DFT results

- Ta6CN2 (space group P-31c): PET-OMat-S (machine-learned potential) VRH shear modulus G 126.3 GPa, Young's modulus E in the Hill approximation 329.9 GPa, ω_max(Γ) of the simulation cell 664.5 cm-1, ΔE relative to the P312 configuration 0.550 meV/atom, Hill-averaged Poisson ratio 0.306, longitudinal wave velocity of the polycrystalline aggregate 5.441 km/s
- Cr3Fe3Ir2 (space group P-6m2, No. 187): SevenNet-l3i5 (machine-learned potential) VRH shear modulus G 36.63 GPa, Young's modulus E in the Hill approximation 102.5 GPa, elastic constant C11 238.2 GPa, elastic constant C12 182.4 GPa, elastic constant C13 121.5 GPa, elastic constant C33 224.7 GPa
- skutterudite rhodium triantimonide: SevenNet-0 (machine-learned potential) VRH shear modulus G 20.81 GPa, Young's modulus E in the Hill approximation 57.85 GPa, elastic constant C11 127.5 GPa, elastic constant C12 67.74 GPa, elastic constant C44 16.29 GPa, Hill-averaged Poisson ratio 0.390
- CoNi2B3 (space group Cmcm): MACE-MPA-0 (machine-learned potential) VRH shear modulus G 109.8 GPa, Young's modulus E in the Hill approximation 288.0 GPa, ΔE relative to the Amm2 configuration 3.991 meV/atom
- CoNi4Si10 (space group C2/m, No. 12): MACE-MPA-0 (machine-learned potential) VRH shear modulus G 56.64 GPa, Young's modulus E in the Hill approximation 153.5 GPa, Hill-averaged Poisson ratio 0.355, longitudinal wave velocity of the polycrystalline aggregate 7.263 km/s, polycrystalline shear wave velocity 3.444 km/s, Debye temperature (elastic) 486.6 K
- zinc sulfide (space group P63/mmc, No. 194): DFT (LDA) VRH shear modulus G 27.53 GPa, Young's modulus E in the Hill approximation 76.18 GPa, ΔE relative to P63mc (form 1) 206.9 meV/atom; vs measured: ZnS (F-43m): Young's modulus = 87.6 GPa; ZnS (sphalerite, F-43m): shear modulus = 31.5 GPa (298 K, isotropic average)
- Hf3Ge3N8 (space group R3, No. 146): PET-OMat-S (machine-learned potential) VRH shear modulus G 26.51 GPa, Young's modulus E in the Hill approximation 75.05 GPa, elastic constant C11 177.2 GPa, elastic constant C12 105.2 GPa, elastic constant C13 143.6 GPa, elastic constant C33 255.4 GPa
- HfSSe (space group P3m1): MACE-MPA-0+D3(BJ) (machine-learned potential) VRH shear modulus G 25.03 GPa, Young's modulus E in the Hill approximation 60.94 GPa, elastic constant C11 132.4 GPa, elastic constant C12 22.54 GPa, elastic constant C13 7.53 GPa, elastic constant C33 39.82 GPa
- rhodochrosite (manganese carbonate): PBE+U VRH shear modulus G 44.02 GPa, Young's modulus E in the Hill approximation 115.5 GPa, maximum atom-resolved spin moment 4.714 μB, Hill-averaged Poisson ratio 0.311, longitudinal wave velocity of the polycrystalline aggregate 6.702 km/s; vs measured: ordered moment = 5 μB (calcite, for Mn)
- Co2PtNi (space group Cmmm, No. 65): PET-OMat-S (machine-learned potential) VRH shear modulus G 100.1 GPa, Young's modulus E in the Hill approximation 253.0 GPa, Hill-averaged Poisson ratio 0.263, longitudinal wave velocity of the polycrystalline aggregate 4.979 km/s, polycrystalline shear wave velocity 2.823 km/s, Debye temperature (elastic) 405.1 K
- Hg2SSe (space group P63mc, No. 186): DFT-PBEsol VRH shear modulus G 14.63 GPa, Young's modulus E in the Hill approximation 40.30 GPa, elastic constant C11 75.45 GPa, elastic constant C12 47.83 GPa, elastic constant C13 39.92 GPa, elastic constant C33 88.25 GPa
- Mn6AuAlC2 (space group P4/mmm, No. 123): PET-OMat-S (machine-learned potential) VRH shear modulus G 76.14 GPa, Young's modulus E in the Hill approximation 195.1 GPa, elastic constant C11 266.5 GPa, elastic constant C12 73.12 GPa, elastic constant C13 91.58 GPa, elastic constant C33 295.5 GPa